We ran PBEsol on IrPtSi (F-43m) (remark: without LO-TO splitting) and found that its top optical phonon is 373 cm⁻¹. When BaFe2C2 (I4/mmm) ((001) biaxial strain, ε = +3%) is calculated with HSE06 (remark: without LO-TO splitting), the top optical phonon is 578 cm⁻¹. We ran SevenNet-l3i5 (machine-learned potential) on Rh3Cd2Sb (P-3m1) (remark: without LO-TO splitting) and found that its top optical phonon is 172 cm⁻¹. We ran HSE06 on Ca2SnO4 (Pbam) (+1.5% biaxial strain in the (001) plane) and found that its lowest optical phonon at the zone centre (negative if imaginary) is 103.7 cm⁻¹. When SrCa5O6 (C2/m) ((001) biaxial strain, ε = -1%) is calculated with r²SCAN, the energy relative to the unstrained cell is 2.152 meV/atom and the mean in-plane stress, positive in tension is -2.433 GPa. We ran PBEsol on rutile-type MgH2 (under an applied pressure of 3 GPa) and found that its volume is 9 Å³ per atom. Experimentally, MgH2 (P42/mnm) at ambient pressure has a volume of 10.27 Å³/atom (diffraction). We ran rVV10 on Sn2ZrF8 (C2/m) and found that its energy of formation is -3.1 eV per atom. We ran PBEsol on Zr6CdAg (Pm-3) and found that its density of states within about 0.2 eV of the Fermi level is 1.138 states/eV per atom, its shear modulus (Hill average) is 50.30 GPa, its Young's modulus (Hill average) is 130.6 GPa, its elastic constant C11 is 204.7 GPa, its elastic constant C12 is 59.65 GPa and its elastic constant C44 is 39.23 GPa. When K3Cu3P2 (R-3m) is calculated with PBEsol, the volume is 22 Å³ per atom. In experiments on it, the volume is 23.53 Å³/atom (diffraction). We ran HSE06 on CaAlNi4 (F-43m) (same cell size and shape as CaMgNi4) and found that its density of states within about 0.2 eV of the Fermi level is 0.478 states/eV per atom. We ran HSE06 on Cs2Li4BiSb (Pmm2) and found that its calculated band gap is 1.1 eV. We ran rVV10 on Ga2Te5 (Cmc21) and found that its bulk modulus is 22 GPa. When Rb2Sb2STeSe2 (P1) is calculated with PBEsol (remark: doubtful: the cell and its end members may not have kept one structure), the energy of mixing from Rb2Sb2SSe3 and Rb2Sb2STe3 in the P1 structure is 6.633 meV/atom. When Hg3ZnSeTe3 (Pmm2) is calculated with r2SCAN+D4, the volume is 32 Å³ per atom. We ran LDA on TaNb3C2Se4 (Cm) and found that its density of states within about 0.4 eV of the Fermi level is 0.239 states/eV per atom. We ran r²SCAN on La2AuAg3 (Pmm2) (at 3 GPa) and found that its density of states within about 0.2 eV of the Fermi level is 0.799 states/eV per atom. We ran r²SCAN on GaAlSTeSe (P1) and found that its density is 4.154 g/cm³, its mean distance to the nearest neighbour is 2.340 Å, its lattice constant a is 6.801 Å, its lattice constant b is 6.837 Å, its lattice constant c is 6.918 Å and its mean distance from Se to its 3 nearest neighbours is 2.463 Å. We ran r²SCAN on Sc3Mo (Immm) and found that its density is 4.598 g/cm³, its mean distance to the nearest neighbour is 2.888 Å, its lattice constant a is 4.070 Å, its lattice constant b is 4.819 Å, its lattice constant c is 8.501 Å and its mean distance from the Sc site to its 14 nearest neighbours is 3.240 Å. We ran SCAN+rVV10 on TiSiC2 (P-4m2) (+2.4% [100] uniaxial strain) and found that its energy relative to the unstrained cell is 6.019 meV/atom and its uniaxial stress, positive in tension is 6.978 GPa. When ZrHf2Ru (P4mm) (same cell size and shape as ZrTa2Ru) is calculated with r²SCAN, the resistivity times mean free path, ρλ (in the basal plane) is 7.359 10⁻¹⁶ Ω m² and the resistivity times mean free path, ρλ (along c) is 12.07 10⁻¹⁶ Ω m². When C5H3ClN2O2 (P1) (at 4 GPa) is calculated with r2SCAN+D3(BJ), the lowest optical phonon at the zone centre (negative if imaginary) is 80.54 cm⁻¹. We ran r²SCAN on NaIrTe2 (P63/mmc) ((0001) biaxial strain, ε = -0.75%) and found that its energy relative to the unstrained cell is 1.268 meV/atom and its mean in-plane stress, positive in tension is -1.044 GPa. When W2Mo4CoRu3 (Amm2) is calculated with SevenNet-l3i5 (machine-learned potential), the shear modulus (Hill average) is 75.35 GPa, the Young's modulus (Hill average) is 207.6 GPa, the highest zone-centre vibration of the computed cell is 216.4 cm⁻¹, the Poisson's ratio (Hill average) is 0.378, the longitudinal speed of sound in a polycrystal is 5.556 km/s and the transverse speed of sound in a polycrystal is 2.463 km/s. When SnPb4Se4Te (R3m) is calculated with LDA, the elastic constant C44 is 52.90 GPa and the Poisson's ratio (Hill average) is 0.250.